Computed values

With AM05, we obtain for C15 SrPt2 (remark: doubtful: it includes the strain energy of another functional's geometry) a formation enthalpy of -0.8 eV per atom. Calculations on rhombohedral ScInAl2O6 (R3) with PW91 yield a formation enthalpy of -2.8 eV per atom. Calculations on a sheet of BiSbTa2Se8 with DFT-PBE (remark: doubtful: it includes the strain energy of another functional's geometry) yield a formation enthalpy of -0.4 eV per atom. Calculations on monoclinic Sn2Si4C3Ge3 (Cm) with PET-OMat-S (machine-learned potential) yield a formation enthalpy of 0.4 eV per atom. With MACE-MPA-0 (machine-learned potential), we obtain for triclinic In2AsO5 (P-1) a formation enthalpy of -1.5 eV per atom. With SevenNet-0 (machine-learned potential), we obtain for monoclinic CoNiSi4 (C2/m) a formation enthalpy of -0.4 eV per atom. With DFT-PBE, we obtain for monoclinic Pt3Pd2Ni3Si4 (Pm) a formation enthalpy of -0.6 eV per atom. Calculations on monoclinic Mg3ZnCd4S8 (Pm) with PET-OMAD-S+D3(BJ) (machine-learned potential) yield a formation enthalpy of -1.0 eV per atom. With PET-MAD-S 1.6 (machine-learned potential), we obtain for trigonal NbMoC2 (P-3m1) a formation enthalpy of -0.1 eV per atom. With SevenNet-l3i5 (machine-learned potential), we obtain for a freestanding sheet of WMoTe3S a formation enthalpy of -0.3 eV per atom. Calculations on a freestanding sheet of monoclinic NbSnS2Se2 (P2/m) (1L) with DFT (LDA) (remark: doubtful: it includes the strain energy of another functional's geometry) yield a formation enthalpy of -0.6 eV per atom. With DFT-PBEsol, we obtain for Mg3Zn2CdO6 (P31m) a formation enthalpy of -2.0 eV per atom. Calculations on monoclinic GaAlAs2 (Cm) with DFT-r2SCAN yield a formation enthalpy of -0.5 eV per atom. With DFT (LDA), we obtain for monoclinic Sc2AlIn2GaN6 (C2) a formation enthalpy of -1.0 eV per atom. With DFT-PBE, we obtain for cubic K2SiF6 (Fm-3m) a formation enthalpy of -3.1 eV per atom. In the lab, K2SiF6 (Fm-3m) shows a formation enthalpy of -2956 kJ/mol (298 K). Calculations on rock salt TiN with PET-MAD-S 1.6 (machine-learned potential) yield a formation enthalpy of -2.0 eV per atom. Experiment gives it a formation enthalpy of -80.5 kcal/mol (face-centred cubic). With DFT (LDA), we obtain for α-ThSi2-type LaSi2 (remark: doubtful: it includes the strain energy of another functional's geometry) a formation enthalpy of -0.7 eV per atom. In the lab, it shows a formation enthalpy of -44.4 kcal/mol, or -0.642 eV/atom (298 K). With PET-OMAD-S (machine-learned potential), we obtain for TiTaGe2Si2 (C2) a formation enthalpy of -0.5 eV per atom. Calculations on orthorhombic V2CoNiSiGe (I2_12_12_1) with SevenNet-l3i5 (machine-learned potential) yield a formation enthalpy of -0.3 eV per atom. With SevenNet-0 (machine-learned potential), we obtain for a freestanding sheet of Fe4SeS3 a formation enthalpy of -0.5 eV per atom. With rev-vdW-DF2, we obtain for orthorhombic Mo3ReS8 (Pmm2) a formation enthalpy of -0.9 eV per atom. With DFT (LDA), we obtain for Sc2AlGa3 (R-3m) (remark: doubtful: it includes the strain energy of another functional's geometry) a formation enthalpy of -0.6 eV per atom. Calculations on orthorhombic HfSnO4 (Cmmm) with DFT-PBEsol yield a formation enthalpy of -2.6 eV per atom. With SevenNet-0+D3(BJ) (machine-learned potential), we obtain for α-quartz GeO2 (P3_221) a formation enthalpy of -1.7 eV per atom. Experiment gives GeO2 (P3221) a formation enthalpy of -550 kJ/mol (298 K, thermochemical tables). With PBE+D3, we obtain for orthorhombic Zn2Cd2S3Se (Amm2) a formation enthalpy of -0.8 eV per atom. With PW91, we obtain for θ-Al2O3 (remark: doubtful: it includes the strain energy of another functional's geometry) a formation enthalpy of -3.1 eV per atom. In the lab, Al2O3 (corundum, R-3c) shows a formation enthalpy of -1675.7 kJ/mol (single crystal, 298.15 K, combustion calorimetry). Calculations on monoclinic Hf2TiSi3O12 (P2) with DFT-PBE (remark: doubtful: it includes the strain energy of another functional's geometry) yield a formation enthalpy of -2.9 eV per atom. Calculations on B27 TiSi with DFT-PBEsol (remark: doubtful: it includes the strain energy of another functional's geometry) yield a formation enthalpy of -0.9 eV per atom. In experiments on TiSi (Pnma), the formation enthalpy is -143 kJ/mol (mass spectrometry). Calculations on hexagonal SnGe (P6_3/mmc) with DFT-PBE (remark: doubtful: it includes the strain energy of another functional's geometry) yield a formation enthalpy of 0.3 eV per atom. Calculations on tetragonal Cs2Li2BrCl3 (P-4m2) with revPBE+D3(BJ) yield a formation enthalpy of -2.0 eV per atom. With PBE+D3(BJ), we obtain for monoclinic AlPO4 (P2_1) (remark: doubtful: it includes the strain energy of another functional's geometry) a formation enthalpy of -2.6 eV per atom. As measured, AlPO4 (hexagonal, P3121) has a formation enthalpy of -1734 kJ/mol, or -2.995 eV/atom (298.15 K). With DFT (LDA), we obtain for monoclinic MgAs2O6 (C2/m) (remark: doubtful: it includes the strain energy of another functional's geometry) a formation enthalpy of -1.7 eV per atom.